MACE-MPA-0 (machine-learned potential) gives tetragonal Al₄AsP₂Sb [P4̄2m] (remark: without LO-TO splitting) a top optical phonon of 372 cm⁻¹. DFT-PBE gives erniggliite (As₂S₆SnTl₂) (ε_biax = +1.2% in the (0001) plane) a mean electron mass of 0.53 electron masses. PBE+D3 gives orthorhombic C₂GeSi₅ [Pmm2] a density of states within about 0.2 eV of the Fermi level of 0.085 states/eV per atom. GFN1-xTB (tight binding) gives trigonal GeSi₂Sn [P3m1] (ε_biax = +1% in the (0001) plane) (remark: without LO-TO splitting) a top optical phonon of 371 cm⁻¹. PET-OMat-S (machine-learned potential) gives rhombohedral CuTa [R3̄m] a volume of 15.6 Å³ per atom. MS2 predicts that orthorhombic MoSe₄Sn [Imma] (remark: doubtful: it includes the strain energy of another functional's geometry) has an energy of formation of -0.33 eV per atom. DFT-PBEsol gives half-Heusler HfNiSi (ε_biax = +3% in the (001) plane) (remark: doubtful) a mean electronic relative permittivity of 20.20 and a long-wavelength refractive index (mean over directions) of 4.495. PET-OMat-S (machine-learned potential) predicts that tetragonal In₂N₇Sc₅ [I4/mmm] (P = 6 GPa) has a volume of 11.6 Å³ per atom. r2SCAN+D3(BJ) gives ideal beta-cristobalite GeO₂ (remark: doubtful: it includes the strain energy of another functional's geometry) an energy of formation of -1.56 eV per atom. When GeO2 (phase not stated) is measured, the formation enthalpy is -580 kJ/mol (298 K). DFT-r2SCAN predicts that stishovite (O₂Si) (+1.5% axial strain in the [100] direction) has a computed band gap of 5.99 eV. Experimentally, unstrained O2Si (P42/mnm) has an optical gap of 8.75 eV (single crystal, 290 K, optical absorption threshold). DFT-PBEsol gives orthorhombic HfO₆Si₂ [C222] (shear strain of +2.4% between the [100] and [001] directions) (remark: doubtful) a hole mass (harmonic mean over directions) of 1.971 m_e. DFT-r2SCAN predicts that CsCl-type HgMn (remark: not the ground state) has a volume of 18.5 Å³ per atom. As measured, it has a volume of 18.38 Å³/atom (diffraction). DFT-PBE gives Cd5S3SeTe [Imm2] (at 6 GPa) a volume of 25.9 Å³ per atom. DFT (LDA) gives cubic CdMg₃Te₄ [P4̄3m] a shear modulus (Hill average) of 12.98 GPa, a Young's modulus (Hill average) of 35.24 GPa, an elastic constant C11 of 52.07 GPa, an elastic constant C12 of 35.85 GPa and an elastic constant C44 of 17.79 GPa. rigid-ion Morse (force field) predicts that monoclinic GeO₈SiSn₂ [P2/m] has a shear modulus (Hill average) of 129.2 GPa and a Young's modulus (Hill average) of 331.1 GPa. DFT (LDA) gives Sm2O3 [P-3m1] (on the lattice of Nd2O3) a density of states within about 0.2 eV of the Fermi level of 3.256 states/eV per atom, a spin polarisation near the Fermi level of 100 % and a largest spin moment on one atom of 5.080 μB. HSE06@PBE predicts that trigonal AlGaIn₆N₈ [P3m1] (-3% axial strain in the [0001] direction) has a computed band gap of 1.40 eV. DFT-PBEsol gives anatase HfO2 [I41/amd] a volume of 13.9 Å³ per atom. As measured, HfO2 (P21/c) has a volume of 11.53 Å³/atom (diffraction). rev-vdW-DF2 gives monoclinic F₂Ge₂O [C2/m] a volume of 16.2 Å³ per atom. DFT-r2SCAN gives orthorhombic MoReS₂Te₂ [Imm2] (ε_biax = +2.4% in the (001) plane) a volume of 22.5 Å³ per atom. DFT-PBEsol predicts that body-centered cubic V (P = 10 GPa) has a volume of 12.4 Å³ per atom. Experimentally, V (Im-3m) at ambient pressure has a volume of 13.86 Å³/atom (diffraction). DFT-PBEsol predicts that trigonal AlGaNP [P3m1] has a lattice constant a of 3.499 Å, a lattice constant c of 5.817 Å, a density of 3.815 g/cm³ and a mean distance to the nearest neighbour of 2.034 Å. DFT-r2SCAN gives Rb2VF5 [Cmcm] a net moment of 0.25 μB per atom. DFT (LDA) gives zinc-blende SiGe [F-43m] (+2% uniaxial strain along [111]) a lowest optical phonon at the zone centre (negative if imaginary) of 404.8 cm⁻¹. DFT-r2SCAN predicts that V4C2AsCl [P-6m2] (on the lattice of Co4C2AsCl) has a mean distance to the nearest neighbour of 2.112 Å and a mean distance from the V site to its 3 nearest neighbours of 2.004 Å. PBE+D3(BJ) predicts that HfTiI8 [P2] (-0.5% uniaxial strain along [100]) has a volume of 37.9 Å³ per atom. PW91 gives Ag3Cu3Sn2 [Pmm2] (at 5 GPa) a computed band gap of 0.00 eV. PET-OMat-S (machine-learned potential) predicts that tetragonal Hf₃O₈Zr [P4̄m2] (ε_biax = -1% in the (001) plane) has an energy relative to the unstrained cell of 4.021 meV/atom and a mean in-plane stress, positive in tension of -5.759 GPa. DFT (LDA) predicts that tetragonal O₂SnZn [P4̄m2] has a volume of 14.1 Å³ per atom. DFT-PBEsol gives orthorhombic O₄TiZr [Cmmm] a lowest optical phonon at the zone centre (negative if imaginary) of -182.7 cm⁻¹. DFT (LDA) predicts that BaSrHfTiO6 [Pmm2] (-4.5% biaxial strain in the (001) plane, other dimensions held) has a static permittivity of 29.6. DFT-PBE predicts that cubic Na₃SbSe₄ [I4̄3m] (ε_biax = -2.4% in the (001) plane) (remark: doubtful) has a mean electronic relative permittivity of 6.241 and a long-wavelength refractive index (mean over directions) of 2.498.